Simulation summary

FeNiB₂ (Amm2), +2.4% strain applied along the [010] axis | DFT (LDA) | lattice parameter a: 2.969 Å | b-axis length: 2.874 Å | lattice parameter c: 7.147 Å | theoretical density: 7.416 g/cc | mean nearest-neighbor separation: 1.928 Å | shortest bond length from B to its first coordination sphere: 1.808 Å
WMo3O12 (Pm), +1% biaxial strain in the (001) plane | rev-vdW-DF2 | lattice parameter a: 3.908 Å | b-axis length: 3.759 Å | lattice parameter c: 13.95 Å | theoretical density: 5.380 g/cc | mean nearest-neighbor separation: 1.781 Å | shortest bond length from Mo to its first coordination sphere: 1.681 Å
KHF₂ (I4/mcm) | DFT (LDA) | lattice parameter a: 5.462 Å | lattice parameter c: 6.507 Å | theoretical density: 2.672 g/cc | mean nearest-neighbor separation: 1.519 Å | shortest bond length from K to its first coordination sphere: 2.645 Å | distance from K to its farthest first-shell neighbor: 2.645 Å; vs observed: a = 5.67, c = 6.81 Å (tetragonal), density = 2.37 g/cm³ (tetragonal, 298 K)
Ca₃SiGe₅ (R3), -2.4% isotropic strain within the (0001) plane | DFT-PBE | lattice parameter a: 6.816 Å | lattice parameter c: 15.27 Å | theoretical density: 4.146 g/cc | mean nearest-neighbor separation: 2.662 Å | shortest bond length from Ge to its first coordination sphere: 2.451 Å | distance from Ge to its farthest first-shell neighbor: 2.527 Å
Cs6Cr2O5 (Cm) | DFT-PBE | lattice parameter a: 7.722 Å | b-axis length: 12.28 Å | lattice parameter c: 7.577 Å | theoretical density: 4.617 g/cc | mean nearest-neighbor separation: 2.394 Å | conventional unit-cell parameter β: 100.6 degrees
Cs2FeP2O7 (Cc) | PBE+U | lattice parameter a: 7.617 Å | b-axis length: 13.23 Å | lattice parameter c: 10.28 Å | conventional unit-cell parameter β: 110.7 degrees
In₃GaAl₂N₆ (Cm) | DFT-PBEsol | lattice parameter a: 12.24 Å | b-axis length: 3.317 Å | lattice parameter c: 7.943 Å | theoretical density: 5.883 g/cc | mean nearest-neighbor separation: 1.981 Å | conventional unit-cell parameter β: 104.8 degrees
defect chalcopyrite HgGa₂S₄ | DFT-PBEsol | lattice parameter a: 5.511 Å | lattice parameter c: 10.23 Å | theoretical density: 5.005 g/cc | mean nearest-neighbor separation: 2.322 Å | shortest bond length from Ga to its first coordination sphere: 2.286 Å | distance from Ga to its farthest first-shell neighbor: 2.288 Å; vs observed: a = 5.49 Å, density = 5 g/cm³ (defect chalcopyrite)
NdMn₉Si₄ (I4/mcm) | DFT-PBE | lattice parameter a: 7.862 Å | lattice parameter c: 11.66 Å
WMo3Te8 (P-6m2), +1% uniaxial strain along [1-100] | rVV10 | lattice parameter a: 3.623 Å | lattice parameter c: 28.40 Å | theoretical density: 7.723 g/cc | mean nearest-neighbor separation: 2.766 Å | shortest bond length from Te to its first coordination sphere: 2.765 Å | distance from Te to its farthest first-shell neighbor: 2.776 Å
In₃Ga₂As₂Sb₃ (Cm), +0.75% strain applied along the [100] axis | DFT-PBEsol | lattice parameter a: 14.64 Å | b-axis length: 4.361 Å | lattice parameter c: 10.70 Å | theoretical density: 5.615 g/cc | mean nearest-neighbor separation: 2.596 Å | shortest bond length from As to its first coordination sphere: 2.478 Å
NaBH₈O₇ (P-1), -1% isotropic strain within the (001) plane | PBE+D3(BJ) | lattice parameter a: 6.548 Å | b-axis length: 6.911 Å | lattice parameter c: 7.283 Å | theoretical density: 1.820 g/cc | mean nearest-neighbor separation: 1.153 Å | shortest bond length from H to its first coordination sphere: 0.978 Å; vs observed: NaBH8O7 (P-1): a = 6.837 Å (single crystal, single-crystal X-ray diffraction, on the paper's own axes); unstrained NaBH8O7 (P-1): density = 1.7 g/cm³
AgCrSe2 (R3m), +0.5% biaxial strain in the (0001) plane | DFT-PBE | lattice parameter a: 3.774 Å | lattice parameter c: 20.99 Å | theoretical density: 6.115 g/cc | mean nearest-neighbor separation: 2.552 Å | shortest bond length from Cr to its first coordination sphere: 2.534 Å | distance from Cr to its farthest first-shell neighbor: 2.589 Å; vs observed: unstrained AgCrSe2 (R3m): a = 3.681, c = 21.21 Å (300 K, diffraction)
Pb₃ZnSe₄ (R-3m) | DFT-PBEsol | lattice parameter a: 4.156 Å | lattice parameter c: 41.16 Å | theoretical density: 8.114 g/cc | mean nearest-neighbor separation: 2.912 Å
Ba3Sn2 (P43212) | DFT-r2SCAN | lattice parameter a: 6.666 Å | lattice parameter c: 18.07 Å | theoretical density: 5.373 g/cc | mean nearest-neighbor separation: 3.336 Å | shortest bond length from Ba to its first coordination sphere: 3.535 Å | distance from Ba to its farthest first-shell neighbor: 4.656 Å
Sb₂TiAlO₆ (Pmm2), at a pressure of 5 GPa | DFT-PBEsol | lattice parameter a: 3.667 Å | b-axis length: 7.343 Å | lattice parameter c: 4.281 Å | theoretical density: 5.968 g/cc | mean nearest-neighbor separation: 1.901 Å | shortest bond length from Al to its first coordination sphere: 1.766 Å
BaSrHf₂O₆ (P4/mmm) | DFT-r2SCAN | lattice parameter a: 5.867 Å | lattice parameter c: 4.146 Å | theoretical density: 7.888 g/cc | mean nearest-neighbor separation: 2.244 Å
MgGeN₂ (R3m) | DFT-PBE | lattice parameter a: 3.235 Å | lattice parameter c: 16.34 Å | theoretical density: 4.202 g/cc | mean nearest-neighbor separation: 1.899 Å; vs observed: MgGeN2 (Pna21): density = 4.41 g/cm³ (X-ray density, X-ray powder diffraction)
CoNiGeSi (P2₁), +2.4% strain applied along the [010] axis | DFT-PBE | lattice parameter a: 4.532 Å | b-axis length: 4.695 Å | lattice parameter c: 4.542 Å | theoretical density: 7.505 g/cc | mean nearest-neighbor separation: 2.353 Å | shortest bond length from Co to its first coordination sphere: 2.317 Å
AgCu₂VO₄ (C2/c) | PBE+U | lattice parameter a: 9.934 Å | b-axis length: 5.031 Å | lattice parameter c: 9.996 Å | conventional unit-cell parameter β: 118.2 degrees
CsReN2F2 (C2/c), +1% uniaxial strain along [100] | DFT-PBEsol | lattice parameter a: 9.311 Å | b-axis length: 7.968 Å | lattice parameter c: 6.509 Å | theoretical density: 5.660 g/cc | mean nearest-neighbor separation: 2.013 Å | shortest bond length from N to its first coordination sphere: 1.744 Å
CuInSe₂ (Pmn2₁), -1% isotropic strain within the (010) plane | DFT-PBE | lattice parameter a: 4.150 Å | b-axis length: 8.439 Å | lattice parameter c: 5.784 Å | theoretical density: 5.514 g/cc | mean nearest-neighbor separation: 2.478 Å | shortest bond length from Se to its first coordination sphere: 2.413 Å; vs observed: unstrained CuInSe2 (chalcopyrite, I-42d): density = 5.77 g/cm³
Sc3Fe4Ge4 (Immm) | DFT-PBE | lattice parameter a: 3.982 Å | b-axis length: 6.745 Å | lattice parameter c: 12.84 Å
LaCeH₆ (R-3m) | DFT-PBE | lattice parameter a: 3.887 Å | lattice parameter c: 19.09 Å | theoretical density: 5.686 g/cc | mean nearest-neighbor separation: 2.357 Å | shortest bond length from Ce to its first coordination sphere: 2.359 Å | distance from Ce to its farthest first-shell neighbor: 2.372 Å